Calculated properties

Mg2Cd3S2Te3 (space group R3m, rhombohedral), lattice fixed to that of Mg2Zn3S2Te3 by r2SCAN => electron effective mass m* 0.21 m_e
rocksalt CoO (space group Fm-3m, cubic), -1.6% biaxial strain parallel to (110) by PBEsol (remark: not the ground state) => V/N 9.0 A^3/atom [expt.: unstrained CoO (Fm-3m): volume 9.68 Å³/atom (diffraction)]
TiNb2TaC4 (titanium niobium tantalum carbide) (space group P2/m, monoclinic) by r2SCAN => unit cell dimension a 5.439 angstrom, b 3.142 angstrom, unit cell dimension c 5.449 angstrom, D_calc 8.755 g/cm³, average nearest-neighbor distance ⟨dNN⟩ 2.212 angstrom, β angle of the conventional unit cell 109.5 °
SrTiB4 (strontium titanium boride) (space group P6/mmm, hexagonal) by PBEsol+DMFT => computed energy band gap 0.00 eV
Sr-Zn-Sn compound SrZn4Sn (space group F-43m, cubic) by r2SCAN => mean density of states in a window of roughly ±0.2 eV centred on EF 0.445 states/eV per atom
Zn2HfZrN4 (zinc hafnium zirconium nitride) (space group P2/m, monoclinic) by HISS+SOC (remark: doubtful) => electron effective mass m* 0.52 m_e
Au4Al4TeSe7 (space group Pm) by r2SCAN (remark: doubtful: it includes the strain energy of another functional's geometry) => E_f -0.56 eV atom⁻¹
SrPd4O8 (strontium palladium oxide) (space group R-3m, rhombohedral), +3% biaxial strain parallel to (0001) by PET-MAD-S 1.6 (machine-learned potential) => V/N 15.2 A^3/atom